* V5Ni3Ga18 [Cm]: GGA-PBE largest atomic spin magnetic moment 0.550 μ_B
* rhombohedral CuCrS2 [R3m], (0001)-plane biaxial strain: +2%: LAK largest atomic spin magnetic moment 3.066 μ_B [experimental value: unstrained CuCrS2 (R3m): ordered moment 2.37 μB (for Cr, by neutron diffraction)]
* Co4Zr2Si5 [Ibam]: GGA-PBE largest atomic spin magnetic moment 0.000 μ_B
* VSeTe, two-dimensional crystal, under an in-plane biaxial strain of +1%: AM05 largest atomic spin magnetic moment 1.227 μ_B
* Lu2Cr4Si3P2 [Ibam]: GGA-PBE largest atomic spin magnetic moment 0.750 μ_B
* tetragonal Sr3FeO4F [I4/mcm]: r²SCAN largest atomic spin magnetic moment 3.920 μ_B
* tetragonal Pb2FeTaO6 [P4/mmm], +2.4% (001) biaxial strain, out-of-plane dimension fixed: HSE (remark: not the ground state) largest atomic spin magnetic moment 4.079 μ_B [experimental value: unstrained Pb2FeTaO6 (alloy, R3m): ordered moment 3.08 μB (for Fe, 10 K, neutron powder diffraction)]
* CdCl2-type NiCl2: HSE largest atomic spin magnetic moment 1.633 μ_B [experimental value: ordered moment 2.11 μB (for Ni)]
* Gd2TlSi3 [Fddd]: PBE+U largest atomic spin magnetic moment 6.940 μ_B
* tetragonal RbK2Fe2F7 [I4/mmm]: PBE+U largest atomic spin magnetic moment 3.770 μ_B
* orthorhombic ordered MnS0.5Se0.5 [C222], strained +3.38% in shear between [001] and [100]: TPSS largest atomic spin magnetic moment 4.095 μ_B
* hexagonal Mn3Zn9Si [P63/mmc]: GGA-PBE largest atomic spin magnetic moment 2.440 μ_B